Calculated properties

- CdHe2SnF6 (Fm-3m): DFT-PBEsol me* 0.46 m0
- TaInS2 (P-6m2): LDA (VWN) computed bandgap energy 0.0 eV
- zincblende mercury selenide (F-43m), -1.5% uniaxial strain parallel to [111]: DFT-r2SCAN mean atomic volume 29 A^3/atom [experiment: unstrained HgSe (F-43m): volume 28.07 Å³/atom (diffraction)]
- C40 tantalum digermanide (P6_422): PET-MAD-S 1.6 (machine-learned potential) mean atomic volume 16 A^3/atom [experiment: volume 15.79 Å³/atom (diffraction)]